{"formula": "wurtzite H4NF", "case": "biaxially strained by +0.5% in the (0001) plane", "xc": "DFT (LDA)", "static dielectric constant": 4}
{"formula": "CaMg2Sb2", "sg": "P-3m1", "case": "+0.75% biaxial strain in the (0001) plane", "xc": "DFT-PBEsol", "remark": "doubtful", "static dielectric constant": 17}
{"formula": "ordered AlP0.75As0.25", "sg": "Amm2", "xc": "DFT-r2SCAN", "static dielectric constant": 10}
{"formula": "ordered Mg0.2Zn0.8O", "sg": "C2/m", "xc": "DFT-PBEsol", "static dielectric constant": 22}
{"formula": "BAs", "sg": "F-43m", "case": "in the BP lattice", "xc": "DFT-r2SCAN", "static dielectric constant": 9}
{"formula": "K3ClI2", "sg": "P-3m1", "case": "biaxially strained by +2.4% in the (11-20) plane", "xc": "DFT-PBEsol", "static dielectric constant": 6}
{"formula": "Al3PAs2", "sg": "P3m1", "case": "biaxially strained by -2.4% in the (0001) plane", "xc": "DFT-PBEsol", "static dielectric constant": 11}
{"formula": "NaPt2S3", "sg": "R-3m", "xc": "DFT-PBEsol", "remark": "doubtful", "static dielectric constant": 14}
{"formula": "AlBN2", "sg": "P-4m2", "case": "biaxially strained by +1% in the (110) plane", "xc": "DFT-PBEsol", "static dielectric constant": 10}
{"formula": "SrCdF4", "sg": "P4/mmm", "xc": "DFT-PBE", "static dielectric constant": 9}
{"formula": "CdSO4", "sg": "I-4", "xc": "DFT-PBEsol", "static dielectric constant": 5}
{"formula": "AlB2N3", "sg": "P63mc", "xc": "DFT (LDA)", "static dielectric constant": 9}
{"formula": "ordered Mg0.5Zn0.5S", "sg": "R3m", "xc": "DFT-PBEsol", "static dielectric constant": 8}
{"formula": "ordered Sn0.5Si0.5C", "sg": "P63mc", "case": "ε_[0001] = -0.5%, uniaxial", "xc": "DFT-PBE", "static dielectric constant": 12}
{"formula": "Sn3PtS7Se", "sg": "R3m", "case": "+1% uniaxial strain along [0001]", "xc": "DFT-PBEsol", "remark": "doubtful", "static dielectric constant": 14}
{"formula": "2H-CuAlO2", "sg": "P63/mmc", "case": "at 15 gigapascals", "xc": "DFT-PBEsol", "static dielectric constant": 10, "observed": "CuAlO2 (R-3m) at ambient pressure: static permittivity = 5.5 (single crystal, along c, polarized infrared reflectance)"}
{"formula": "MgGeN2", "sg": "R-3m", "case": "in the MgSnN2 lattice", "xc": "DFT-PBEsol", "remark": "doubtful", "static dielectric constant": 66}
{"formula": "ordered ZnS0.5Se0.5", "sg": "P-4m2", "case": "biaxially strained by -0.75% in the (110) plane", "xc": "DFT-PBE", "static dielectric constant": 10}
{"formula": "Pd3P2S8", "sg": "P-3m1", "case": "+3% [1-100] uniaxial strain, lateral dimensions fixed", "xc": "PBE+D3(BJ)", "static dielectric constant": 8}
{"formula": "ordered Mg0.5Zn0.5O", "sg": "R-3m", "xc": "PBE+U+D3(BJ)-ATM", "static dielectric constant": 16}
{"formula": "ordered Hf0.5Zr0.5O2", "sg": "P-4m2", "case": "ε_[001] = +0.8%, uniaxial", "xc": "DFT-PBEsol", "static dielectric constant": 60, "observed": "Hf0.5Zr0.5O2 (alloy, Pca21): static permittivity = 33.66 (at 100 kHz, 12 nm ALD ferroelectric film between TiN electrodes, annealed at 500 °C, from butterfly-shaped voltage sweep, capacitance-voltage)"}
{"formula": "ordered MgSn0.5Si0.5O3", "sg": "R3", "case": "biaxially strained by +1.5% in the (0001) plane", "xc": "DFT-PBE", "static dielectric constant": 12}
{"formula": "NaCl-type NaH", "case": "biaxially strained by -2.25% in the (001) plane", "xc": "DFT-PBEsol", "static dielectric constant": 9}
{"formula": "InGaCdO4", "sg": "R3m", "xc": "DFT-PBEsol", "remark": "doubtful", "static dielectric constant": 12}
{"formula": "AgHF2", "sg": "R-3m", "case": "at 8 gigapascals", "xc": "DFT-PBEsol", "static dielectric constant": 9}
{"formula": "SiO2", "sg": "I41/amd", "xc": "DFT-PBE", "static dielectric constant": 10, "observed": "SiO2 (amorphous, fused silica): static permittivity = 4 (DC)"}
{"formula": "LuYO3", "sg": "P3m1", "case": "in the LaYO3 lattice", "xc": "DFT-PBEsol", "static dielectric constant": 67}
{"formula": "SiSe2", "sg": "Ibam", "case": "on the lattice of SiS2", "xc": "PBE+D3(BJ)", "static dielectric constant": 8}
{"formula": "Sr3PbF8", "sg": "Pm-3m", "case": "in the Ca3PbF8 lattice", "xc": "DFT-PBE", "static dielectric constant": 8}
{"formula": "ordered Sn0.5Si0.5O2", "sg": "C2221", "case": "ε_[100] = +0.8%, uniaxial", "xc": "DFT-PBE", "static dielectric constant": 5}
{"formula": "AlInO3", "sg": "R3c", "xc": "DFT-PBEsol", "static dielectric constant": 13}
{"formula": "Li2SrSnS4", "sg": "I-42m", "case": "ε_[100] = +1.2%, uniaxial", "xc": "DFT-PBEsol", "static dielectric constant": 11}